The (100) surface of CdSnO3 (space group Pnma) (8.4 Å film) was studied in HSE, where its theoretical E_gap equals 2.38 eV. When bulk CdSnO3 (Pnma) is measured, the band gap is 3.0 eV (powder).
Within HSE, TiMnCoGe (space group F-43m, No. 216) is found to have a mean atomic volume of 11.9 A^3/atom.
Within GAM, neutral V_B in Ti₃B₂ (space group P4/mbm, No. 127) (B-rich environment, 30 atoms per supercell) is found to have a defect formation enthalpy ΔHf of 3.18 eV.
Re substituting for Se in β-InSe (space group P63/mmc) (6.25% Re) was studied in rVV10, where its theoretical energy gap between occupied and unoccupied states equals 0.083 eV.
Within GGA-PBEsol, Mn_Ni in WNiAl₂ (space group Fm-3m, No. 225) (x_Mn = 12.5%) is found to have a cell length a of 6.016 Å, a mean dopant-site bond length (CN = 8) of 2.640 Å and an atomic volume change ΔΩ/Ω0 of 0.504 %.
A (001)-oriented surface of aluminum vanadate (AlVO₄) (space group C2/m, No. 12) (slab thickness = 12.1 Å) was studied in PET-MAD-S 1.6 (machine-learned potential), where its specific surface energy equals 0.56 J/m2.
Within rev-vdW-DF2, a (11-20) film of NbRuCo (about 8 Å thick) is found to have a WF of 4.90 eV.
Within DFT-LDA, a (11-20)-oriented surface of BaAgZn₂ (space group R3m, No. 160) (slab thickness = 4.5 Å) is found to have an average DOS within approximately ±0.2 eV of the Fermi level of 0.930 states/eV per atom.
Neutral V_Pt (site 2 of 3) in Pt₅Sn (space group Cmmm, No. 65) (Sn-rich environment, 36 atoms per supercell) was studied in r²SCAN, where its defect formation enthalpy ΔHf equals 0.47 eV.
Within HSE, a (11-20)-oriented surface of YCuP (space group P-6m2, No. 187) (slab thickness = 7.8 Å) is found to have an average DOS within approximately ±0.2 eV of the Fermi level of 0.557 states/eV per atom.
HfZrCN (space group P3m1, No. 156) was studied in r²SCAN, where its cell length a equals 3.270 Å and its lattice constant c equals 16.00 Å.
Within GGA-PBEsol, a (11-20)-oriented surface of CaZnSi (space group P6₃/mmc, No. 194) (slab thickness = 6.3 Å) is found to have a specific surface energy of 1.32 J/m2.
Within GGA-PBEsol, Pd3AgCu4In4 (space group P3m1) is found to have an E_f of -0.17 eV/atom.
HfNb₅Mn₄Ru₂ (space group I4mm, No. 107) (widely separated impurity pair) was studied in DFT-LDA, where its average DOS within approximately ±0.4 eV of the Fermi level equals 0.732 states/eV per atom.
Within r2SCAN+D3(BJ), neutral Nb_In in HfNbIn (space group I4mm, No. 107) (27 atoms/cell) is found to have an average DOS within approximately ±0.4 eV of the Fermi level of 0.817 states/eV per atom.
Within GGA-PBEsol, Si_As in Sr₂Cr₃As₂O₂ (space group C2, No. 5) (1/8 substitution) is found to have a substitution energy of 0.93 eV.